m-zirconium dioxide(010) surface, 10.5 Å slab by DFT-PBEsol (remark: doubtful: it includes the strain energy of another functional's geometry) => surface formation energy 2.36 J m-2 [experiment: ZrO2 (monoclinic, P21/c): mean surface energy = 1.9 J/m² (surface enthalpy, derived from experimental data)]
wurtzite aluminum arsenide, neutral H in an interstitial position (H(i)), supercell of 36 atoms, under aluminum-rich conditions by DFT-PBE => formation energy E_f 1.80 eV
orthorhombic WVO4 (Cmmm) by DFT-PBEsol (remark: not the ground state) => cell parameter a 6.600 Å, unit-cell parameter b 6.773 Å, cell parameter along the c axis 2.784 Å, D_calc 7.973 g/cm^3, avg. NN distance rNN 1.937 Å, minimum distance between any two atoms 1.934 Å
monoclinic Sr2MgB2O6(100) surface (C2/m), 4.0 Å slab by r2SCAN+rVV10 => ionization energy 4.29 eV
monoclinic Ni3RuPt2 (C2/m) by DFT-r2SCAN (remark: doubtful) => ΔHf -0.02 eV atom⁻¹
monoclinic GaAl2N2As (P21) by DFT-PBE => ΔHf -0.68 eV atom⁻¹
α-Zr (P63/mmc) by DFT-PBE => volume per atom 23.4 Å³/atom [experiment: volume = 23.28 Å³/atom (diffraction)]
trigonal SnPtS4 (P-3m1), Sb substitutional on S (Sb(S)) (next to 3 Pt), 1 of 16 replaced by r2SCAN+D3(BJ) => cell parameter a 3.650 Å, cell parameter along the c axis 10.76 Å, ⟨d⟩ from the doped site to its 3 NNs 2.616 Å, ΔV/V (per-atom volumes) -0.571 %
tetragonal magnesium chloride (P42/mnm), Te substitutional on Cl (Te(Cl)), 1-in-16 doping, with -1% equibiaxial strain parallel to (001) by DFT-PBEsol => total spin magnetic moment of the cell 1 μ_B, largest single-site spin moment (m_max) 0.371 μ_B
AuO2, (001) film, about 7 Å thick by DFT-r2SCAN => N(E) within ~0.2 eV of EF 0.895 states/eV per atom
tetragonal silver indium selenide(100) surface (P4/nmm), 3.9 Å slab by DFT-r2SCAN (remark: doubtful: it includes the strain energy of another functional's geometry) => surface formation energy 0.12 J m-2
tetragonal SrAuSi3 (I4mm) by DFT-PBEsol => N(E) within ~0.4 eV of EF 0.286 states/eV per atom
tetragonal ordered Si1.5Ge0.5C (I-4m2), As substitutional on Ge (As(Ge)), 1 of 5 replaced by DFT-PBEsol => substitution energy E_sub 0.17 eV
monoclinic TiSn3S4TeSe3 (Cm) by PET-OMAD-S (machine-learned potential) => ΔHf -0.54 eV atom⁻¹
antifluorite Na2S (Fm-3m), neutral S interstitial, 48-atom cell, Na-rich by DFT-PBEsol (remark: doubtful: it includes the strain energy of another functional's geometry) => formation energy E_f 3.93 eV
trigonal HfZr2N3 (P-3m1), neutral vacancy on the N sublattice (V(N)) (site 2 of 4), relative to the pure elements, supercell of 36 atoms by r2SCAN+rVV10 (remark: doubtful: it includes the strain energy of another functional's geometry) => formation energy E_f 3.87 eV